{"formula": "tetragonal Cu2HgS4Ti", "sg": "I-42m, no. 121", "xc": "PET-OMAD-S (machine-learned potential)", "formation energy per atom [eV atom⁻¹]": -0.62}
{"formula": "monoclinic LuSTe3Tl2Y", "sg": "Pm, no. 6", "xc": "PBEsol", "formation energy per atom [eV atom⁻¹]": -1.10}
{"formula": "cubic AgInZr", "sg": "F-43m, no. 216", "xc": "HSE06", "formation energy per atom [eV atom⁻¹]": -0.11}
{"formula": "Ti7TaC4", "sg": "R3m", "xc": "LDA", "formation energy per atom [eV atom⁻¹]": -0.72}
{"formula": "trigonal HgS3SeZn3", "sg": "P3m1, no. 156", "xc": "r2SCAN", "formation energy per atom [eV atom⁻¹]": -0.74}
{"formula": "Sr3As2", "sg": "P-3m1", "xc": "r2SCAN+D4", "remark": "doubtful: it includes the strain energy of another functional's geometry", "formation energy per atom [eV atom⁻¹]": -1.31, "experiment": "Sr3As2 (phase not stated): formation enthalpy -147.3 kcal/mol (298 K)"}
{"formula": "tetragonal IrPt2Zn", "sg": "P4/mmm, no. 123", "xc": "r2SCAN", "formation energy per atom [eV atom⁻¹]": -0.19}
{"formula": "trigonal PtS2SnTe2", "sg": "P3m1, no. 156", "xc": "r2SCAN+D3(BJ)", "formation energy per atom [eV atom⁻¹]": -0.46}
{"formula": "Ge6S2Se3Te", "sg": "P2/m", "xc": "PBEsol", "formation energy per atom [eV atom⁻¹]": -0.22}
{"formula": "hexagonal LaPRh", "sg": "P-6m2, no. 187", "xc": "TPSS", "formation energy per atom [eV atom⁻¹]": -1.19}
{"formula": "hexagonal AlGaPd", "sg": "P-6m2, no. 187", "xc": "PET-OMat-S (machine-learned potential)", "formation energy per atom [eV atom⁻¹]": -0.34}
{"formula": "tetragonal Ag2AuBaZn", "sg": "I4mm, no. 107", "xc": "vdW-DF-cx", "remark": "doubtful: it includes the strain energy of another functional's geometry", "formation energy per atom [eV atom⁻¹]": -0.31}
{"formula": "FeB2", "sg": "Pmmn", "xc": "r2SCAN", "formation energy per atom [eV atom⁻¹]": -0.11}
{"formula": "AgAlS2", "sg": "P63/mmc", "xc": "r2SCAN+D4", "formation energy per atom [eV atom⁻¹]": -0.92}
{"formula": "trigonal AsGaN3Sb3", "sg": "P3m1, no. 156", "xc": "r2SCAN", "formation energy per atom [eV atom⁻¹]": 0.34}
{"formula": "orthorhombic PbSe2Sn3Te2", "sg": "Cmmm, no. 65", "xc": "MACE-MPA-0 (machine-learned potential)", "formation energy per atom [eV atom⁻¹]": -0.37}
{"formula": "monoclinic Ag2AsLiSe2Te2", "sg": "C2, no. 5", "xc": "HSE06", "formation energy per atom [eV atom⁻¹]": -0.30}
{"formula": "orthorhombic NiPdSi2", "sg": "Pmc21, no. 26", "xc": "MACE-MPA-0 (machine-learned potential)", "formation energy per atom [eV atom⁻¹]": -0.52}
{"formula": "tetragonal FeNiSi2Ti", "sg": "I-4m2, no. 119", "xc": "PBEsol", "formation energy per atom [eV atom⁻¹]": -0.62}
{"formula": "tetragonal RuSn3Sr", "sg": "I4mm, no. 107", "xc": "AM05", "formation energy per atom [eV atom⁻¹]": -0.35}
{"formula": "tetragonal ordered CdS0.4Te0.6", "sg": "I-4m2, no. 119", "xc": "MACE-MPA-0 (machine-learned potential)", "formation energy per atom [eV atom⁻¹]": -0.53}
{"formula": "tetragonal CaRh4Sn4Sr3", "sg": "I4mm, no. 107", "xc": "r2SCAN+D3(BJ)-ATM", "formation energy per atom [eV atom⁻¹]": -0.70}
{"formula": "orthorhombic AsLuPd", "sg": "Pnma, no. 62", "xc": "TPSS", "remark": "doubtful: it includes the strain energy of another functional's geometry", "formation energy per atom [eV atom⁻¹]": -1.24}
{"formula": "orthorhombic CuPtSn8", "sg": "C222, no. 21", "xc": "LDA", "formation energy per atom [eV atom⁻¹]": -0.18}
{"formula": "cubic AgSn2", "sg": "Fm-3m, no. 225", "xc": "rSCAN", "remark": "doubtful: it includes the strain energy of another functional's geometry", "formation energy per atom [eV atom⁻¹]": 0.14}
{"formula": "tetragonal ordered Au2Te0.5Se0.5", "sg": "P4mm, no. 99", "xc": "optB88-vdW", "formation energy per atom [eV atom⁻¹]": 0.18}
{"formula": "Au2SnCuIn2", "sg": "P-4m2", "xc": "r2SCAN", "formation energy per atom [eV atom⁻¹]": -0.09}
{"formula": "tetragonal ordered Nb0.5Ta0.5Al3", "sg": "P4/mmm, no. 123", "xc": "PET-MAD-S 1.6 (machine-learned potential)", "formation energy per atom [eV atom⁻¹]": -0.43}
{"formula": "CaAg2", "sg": "Imma", "xc": "r2SCAN+D3(BJ)", "remark": "doubtful: it includes the strain energy of another functional's geometry", "formation energy per atom [eV atom⁻¹]": -0.26, "experiment": "formation enthalpy -72.31 kJ/mol (KHg2 type, solution calorimetry)"}
{"formula": "orthorhombic Cd2MgO5Zn2", "sg": "Imm2, no. 44", "xc": "PBEsol", "formation energy per atom [eV atom⁻¹]": -1.50}
{"formula": "rhombohedral Sc2Se2Te", "sg": "R3m, no. 160", "xc": "rVV10", "formation energy per atom [eV atom⁻¹]": -1.47}
{"formula": "hexagonal AlC2Nb4Si", "sg": "P-6m2, no. 187", "xc": "LDA", "remark": "doubtful: it includes the strain energy of another functional's geometry", "formation energy per atom [eV atom⁻¹]": -0.60}